Task: estimate the GGA-PBE result for Mn3Ir in P63/mmc (remark: without LO-TO splitting).
Answer: ω_max(Γ) 291 cm⁻¹

Q: What does AM05 give for Sn3Ge2SiN8 in Pm, no. 6 (remark: doubtful)?
A: The harmonic average of the effective mass of holes over crystal directions is 3.545 m_e.

Q: What does PET-MAD-S 1.6 (machine-learned potential) give for Al3Pd4Ge in R3, no. 146?
A: The average volume per atom is 15 Å³/atom.

Q: What does r²SCAN give for PtSb in P63/mmc, no. 194 (cell parameters taken from PtBi) (remark: without LO-TO splitting)?
A: The ω_max(Γ) is 160 cm⁻¹.

Task: estimate the GGA-PBE result for spinel ZnCr2S4 in Fd-3m (-0.5% uniaxial strain along [001]).
Answer: maximum atom-resolved spin moment 2.683 μ_B, strain energy 0.118 meV per atom and stress along the uniaxial loading direction (positive for tension) -0.441 GPa

Task: estimate the PBE+D3(BJ) result for ZnGeN2 in P-6m2, no. 187.
Answer: average volume per atom 13 Å³/atom
As measured, ZnGeN2 (Pna21) has a volume of 11.40 Å³/atom (diffraction).

Task: estimate the GLLB-SC result for HgCd3S3Se in P3m1.
Answer: electron band mass 0.11 m_e

Task: estimate the LDA result for Sn4S2TeSe in Pm, no. 6 (cell parameters taken from Ge4S2TeSe).
Answer: electronic DOS g(E_F) 0.050 states/eV per atom